With r2SCAN meta-GGA, we obtain for Ca-site Mg (Mg_Ca) in BaCaPt2Ga2 [P-3m1, No. 164] (site fraction 1/4) an a of 4.433 Å, an average distance from the dopant site to its 12 nearest neighbors of 2.959 Å and a change in average atomic volume of -2.921 %.

With r2SCAN meta-GGA, we obtain for SrMgPdGe2 [I-4m2] an electronic density of states near the Fermi level (within about 0.4 eV) of 0.347 states/eV per atom.

Calculations on a (100)-oriented BaMg2Sn2 surface [P4/nmm, No. 129] (slab thickness = 9.7 Å) with DFT (PBEsol) yield a work function φ of 3.51 eV.

Calculations on clinoenstatite-type magnesium metagermanate with B1WC yield a computed largest gap near EF of 4.323 eV and a computed energy of the lowest unoccupied state relative to the highest occupied state of 4.323 eV. Measurements on MgGeO3 (Pbca) find an optical gap of 5.68 eV (polycrystal, 295 K, diffuse reflectance).